DFT results

ordered Cd<sub>0.6</sub>Hg<sub>0.4</sub>Se in No. 44; evGW@r2SCAN; calculated band gap E<sub>g</sub> 0.53 eV
CaCu<sub>4</sub>As<sub>2</sub> in No. 166, sheared by +1.2% between the [11-20] and [1-100] axes; DFT (PBEsol); calculated band gap E<sub>g</sub> 0.00 eV
tetragonal CeCu2BiO2Se2 in #99; hybrid DFT (HSE06) (remark: doubtful); calculated band gap E<sub>g</sub> 0.91 eV
rock-salt HgS in No. 225; HSE12s; calculated band gap E<sub>g</sub> 0.00 eV [experiment: HgS (hexagonal, P3121): band gap 2.0 eV (300 K)]
SnTa<sub>3</sub>Se<sub>6</sub>Te<sub>2</sub> in No. 156, at p = 4.5 GPa; N12-SX; calculated band gap E<sub>g</sub> 0.00 eV
CaAg<sub>2</sub>O<sub>4</sub> in No. 88; r2SCANh; calculated band gap E<sub>g</sub> 2.10 eV
Ba<sub>2</sub>PVN<sub>4</sub> in No. 99; SCAN; calculated band gap E<sub>g</sub> 0.00 eV
Ca<sub>3</sub>MgSi<sub>6</sub> in No. 6; DFT (r2SCAN); calculated band gap E<sub>g</sub> 0.00 eV
FeTi<sub>2</sub>Si<sub>2</sub> in No. 12; hybrid DFT (HSE06); calculated band gap E<sub>g</sub> 0.00 eV
Pt<sub>2</sub>NiPdS<sub>8</sub> in No. 2; rVV10; calculated band gap E<sub>g</sub> 0.00 eV
ordered Cs<sub>0.4</sub>Na<sub>0.6</sub>Br in No. 12; RS-DDH; calculated band gap E<sub>g</sub> 6.76 eV
Na<sub>2</sub>FeC<sub>5</sub>N<sub>6</sub>H<sub>4</sub>O<sub>3</sub> in No. 58, ε<sub>biax</sub> = -1% in the (001) plane; hybrid DFT (HSE06); calculated band gap E<sub>g</sub> 4.03 eV [experiment: unstrained Na2FeC5N6H4O3 (Pnnm): optical gap 2.45 eV (single crystal, along a, 100 K, polarized absorption)]